First-principles data

tetragonal Ca2 Na2 O10 Ta3 [I4/mmm] | DFT (r2SCAN) | formation energy -2.97 eV per atom
alpha-tin(II) sulfide | rev-vdW-DF2 | calculated band gap 0.82 eV; vs experiment: band gap 1.07 eV (orthorhombic, ceramic)
tetragonal Cu1 In3 Sb2 Te2 [P-4m2] | hybrid DFT (HSE06) | calculated band gap 0.56 eV
(210)-oriented cubic Mg3 Ru2 surface [P4132] | DFT (r2SCAN) | surface energy 1.43 J m⁻²
(221)-oriented cubic Sn1 Ti3 surface [Pm-3m] | DFT (r2SCAN) | surface energy 1.67 J m⁻²
orthorhombic La1 Ni1 [Cmcm] | DFT (r2SCAN) | formation energy -0.27 eV per atom; vs experiment: formation enthalpy -49.6 kJ/mol (CrB type)
La2Ni [C2/m] | DFT (r2SCAN) | volume 28.3 Å³/atom
tetragonal Li4 P3 Sr1 [I4/mmm] | DFT (r2SCAN) | net magnetic moment μ 0.00 μB per atom
(10-13)-oriented hexagonal Cu1 Si1 Y1 surface [P63/mmc] | DFT (r2SCAN) | surface energy 1.52 J m⁻²
orthorhombic Mg1 Ni2 O3 [Immm] | DFT (r2SCAN) | calculated band gap 2.66 eV
orthorhombic Ge1 Hf3 N1 [Cmcm] | DFT (r2SCAN) | B_0 181 GPa
(112)-oriented double perovskite strontium nickel molybdate surface [I4/m] | r2SCAN+U | surface energy 1.19 J m⁻²
Pt2SeS [P-4m2] | hybrid DFT (HSE06) | volume 20.1 Å³/atom
Zn4SeS3 [I-42m] | DFT (r2SCAN) | volumetric mass density 4.46 g cm⁻³ | energy relative to the most stable decomposition products 6 meV/atom | cohesive energy 3.10 eV per atom
orthorhombic Ac3 Si1 Te2 [Fddd] | r2SCAN+rVV10 | formation energy -1.53 eV per atom
Y15C19 [P4/mnc] | DFT (r2SCAN) | net magnetic moment μ 0.00 μB per atom